Calculated properties

Q: What does PBE+D3(BJ) give for TaMoSe4 in Pmmn, orthorhombic (+3% (010) biaxial strain)?
A: The V/N is 21.4 Å^3/atom.

Task: estimate the HSE06@PBE result for rock salt SrTe (+1.6% (001) biaxial strain).
Answer: calculated direct band gap 3.251 eV
As measured, unstrained SrTe (Fm-3m) has a smallest direct gap of 3.6 eV (optical spectroscopy).

Task: estimate the PBE result for NaLaAg2Zn2 in Cm, monoclinic (uniaxially strained by +1.6% along [010]).
Answer: V/N 22.7 Å^3/atom

Q: What does GW (G0W0@PBE) give for K2TaNbO6 in P4mm, tetragonal (+2% (001) biaxial strain)?
A: The calculated band gap is 2.38 eV.
Experimentally, unstrained KTa0.5Nb0.5O3 (alloy) has a band gap of 3.6 eV.

Q: What does PET-OMat-S (machine-learned potential) give for Cd3ZnSeTe3 in R3m, rhombohedral (P = 0.5 GPa)?
A: The V/N is 32.6 Å^3/atom.

Q: What does HSE06@PBE give for a freestanding sheet of InGaS2 (in the unit cell of InGaSe2) (remark: doubtful)?
A: The valence band maximum below the vacuum level is 6.70 eV.

Task: estimate the PBE result for Ba2OI2 in Ibam, orthorhombic.
Answer: maximum first-shell bond length around barium 2.541 Å

Q: What does PBEsol give for CrTaO4 in I4_1md, tetragonal (FM ordering)?
A: The total magnetic moment per atom is 0.50 μB/atom.

Q: What does PBE+U give for Co4CrSiO8 in C2, monoclinic?
A: The largest atomic spin magnetic moment is 2.700 μB.

Q: What does GW (G0W0@PBE) give for ZrTiO4 in I-4m2, tetragonal (+4.5% (001) biaxial strain)?
A: The calculated band gap is 3.32 eV.
In the lab, unstrained ZrTiO4 (alloy, Pbcn) shows a band gap of 3.65 eV (diffuse reflectance at room temperature).

Q: What does MACE-MPA-0 (machine-learned potential) give for Cd4Hg2SeTe5 in P3m1, trigonal?
A: The elastic stiffness constant C44 is 10.40 GPa.

Task: estimate the r2SCAN result for KInH2O2 in Pm, monoclinic.
Answer: directional harmonic mean hole mass ⟨1/m_h*⟩⁻¹ 0.061 m0

Q: What does PBEsol give for KCdSb in P4/nmm, tetragonal (+1% (001) biaxial strain)?
A: The lowest optical phonon frequency at Γ (imaginary shown as negative) is 38.38 cm⁻¹.

Q: What does PET-OMat-S (machine-learned potential) give for Fe2CoPt in R3m, rhombohedral?
A: The V/N is 12.8 Å^3/atom.

Task: estimate the PBEsol result for Li2TaNbO6 in R3 (at 1.5 GPa).
Answer: a-axis lattice constant 5.115 Å, unit cell dimension c 13.75 Å, crystal density 6.134 g cm⁻³, average nearest-neighbour interatomic distance 1.927 Å, shortest Ta–neighbor distance in the first coordination shell 1.907 Å and maximum first-shell bond length around tantalum 2.075 Å

Task: estimate the PET-MAD-S 1.6 (machine-learned potential) result for Be5S4Te in I-4m2, tetragonal.
Answer: lowest optical phonon frequency at Γ (imaginary shown as negative) 95.23 cm⁻¹